trigonal PbSi2CGe2 (P3m1, trigonal) (+2% (11-20) biaxial strain) was studied in GGA-PBEsol, where its theoretical E_gap equals 0.00 eV.
monoclinic calcium molybdate (CaMoO4) (P2/c, monoclinic) was studied in PET-OMat-S (machine-learned potential), where its volume equals 13.4 Å³ per atom. When CaMoO4 (I41/a) is measured, the volume is 12.99 Å³/atom (298 K, diffraction).
YPSe4 (P-1) was studied in r2SCAN+rVV10 (remark: doubtful), where its orientationally averaged effective hole mass (harmonic average) equals 1.158 mₑ.
triclinic ZnTlAlSeS2Te (P1, triclinic) was studied in HSE, where its volume equals 26.4 Å³ per atom.